Calculated properties

With r²SCAN, we obtain for Y8P4TeSe3 (space group Imm2, No. 44) (external pressure of 2 GPa) a DOS within ~0.4 eV of E_F of 0.349 states/eV per atom. With r²SCAN, we obtain for AgK5As2 (space group R-3m, No. 166) (remark: doubtful) a harmonic mean of the directional hole effective masses of 2.889 m₀. Calculations on Ni2PtGe4 (space group R-3m, No. 166) with GGA-PBEsol yield a mean atomic volume of 15 Å³/atom. With LDA (VWN), we obtain for Ti7AlN2 (space group Fm-3m) a DOS within ~0.2 eV of E_F of 1.018 states/eV per atom. Calculations on NbSe (space group P-6m2) with LDA (VWN) yield a calculated VBM–CBM gap of 0.0 eV. Calculations on CH4N2Se (space group P-421m, No. 113) with rVV10 yield an electron band mass of 1.76 m₀. With DFT-LDA, we obtain for ScPS2 (space group C2/c, No. 15) a DOS within ~0.2 eV of E_F of 0.402 states/eV per atom. With SevenNet-l3i5 (machine-learned potential), we obtain for Cu7Ag2 (space group P-31m, No. 162) a mean atomic volume of 13 Å³/atom. With rev-vdW-DF2, we obtain for Ga4TeSe3 (space group P63mc, No. 186) ([1-100] axis strained uniaxially by +1%) an a of 3.903 angstrom, a unit-cell parameter c of 32.32 angstrom, a theoretical density of 5.042 g/cc, an average nearest-neighbor distance ⟨d_NN⟩ of 2.495 angstrom, a distance from tellurium to the closest atom in its first coordination shell of 2.631 angstrom and a distance from Te to its farthest first-shell neighbor of 2.635 angstrom. Calculations on C10H11NTe (space group P-1, No. 2) (external pressure of 2 GPa) with r2SCAN+D4+SOC yield a mean atomic volume of 9 Å³/atom. When C10H11NTe (P-1) at ambient pressure is measured, the volume is 11.24 Å³/atom (294 K, diffraction). With r²SCAN, we obtain for Ti6Si2BC (space group C2/m) an E_form of -0.8 eV per atom. Calculations on NiBa2N2 (space group I4/mmm, No. 139) with mTASK yield a maximum spin magnetic moment on a single atom of 1.164 μ_B. With HSE, we obtain for AgAuLa2Si2 (space group P-6m2, No. 187) (remark: doubtful: it includes the strain energy of another functional's geometry) an E_form of -0.8 eV per atom. Calculations on In2V3Ta3 (space group I4mm, No. 107) with GGA-PBEsol yield a mean atomic volume of 17 Å³/atom. Calculations on Mg2STe (space group P1) with HSEsol yield a calculated VBM–CBM gap of 2.6 eV. With HSE06+BSE, we obtain for CTe14 (space group R-3m, No. 166) a median energy of optical excitations of 2.807 eV. With r2SCAN+D3(BJ), we obtain for C13H9NSe (space group P212121, No. 19) a mean atomic volume of 10 Å³/atom. Measurements on it find a volume of 10.91 Å³/atom (163 K, diffraction). Calculations on B4BiAsSb2 (space group Amm2, No. 38) with MACE-MPA-0 (machine-learned potential) yield a lowest q = 0 optical phonon frequency ν_opt (minus sign if imaginary) of 80.00 cm^-1. With HSE, we obtain for Mn4CaBaAs4 (space group Pm, No. 6) (remark: doubtful: the result may have an error that comes from the set-up or the analysis) a net spin moment of 0.0 μ_B/atom. Calculations on AlCuW (space group Imma, No. 74) with MACE-MPA-0 (machine-learned potential) yield a lowest q = 0 optical phonon frequency ν_opt (minus sign if imaginary) of 81.37 cm^-1. Calculations on Cd6SSe2Te3 (space group Pmm2, No. 25) with PET-OMAD-S (machine-learned potential) yield a modulus of rigidity (Hill average) of 13.79 GPa, a Young's modulus (Voigt–Reuss–Hill average) of 37.61 GPa, a Poisson's ratio ν_H in the Hill approximation of 0.364, a polycrystalline longitudinal elastic wave velocity v_l of 3.373 km/s, a polycrystalline shear wave velocity of 1.560 km/s and a θ_D from elastic constants of 167.5 K. With GGA-PBEsol, we obtain for Ba2TiSnO6 (space group Fm-3m) (-1.5% biaxial strain in the (001) plane) a theoretical density of 6.863 g/cc, an average nearest-neighbor distance ⟨d_NN⟩ of 2.138 angstrom, a distance from tin to the closest atom in its first coordination shell of 2.046 angstrom, a distance from Sn to its farthest first-shell neighbor of 2.095 angstrom and a strain perpendicular to the (001) plane of 1.054 %. With GGA-PBEsol, we obtain for AlGaPSb (space group P3m1, No. 156) (shear strain of +2.25% between the [0001] and [11-20] directions) (remark: without LO-TO splitting) a highest-frequency Γ mode without LO–TO splitting of 416 cm^-1. Calculations on ErSH (space group P-6m2, No. 187) with DFT-LDA yield a DOS within ~0.2 eV of E_F of 3.537 states/eV per atom, a mean Fermi velocity ⟨v_F⟩ of 0.322 10⁵ m/s, a spin polarization near the Fermi level of -97.14 % and a maximum spin magnetic moment on a single atom of 2.769 μ_B.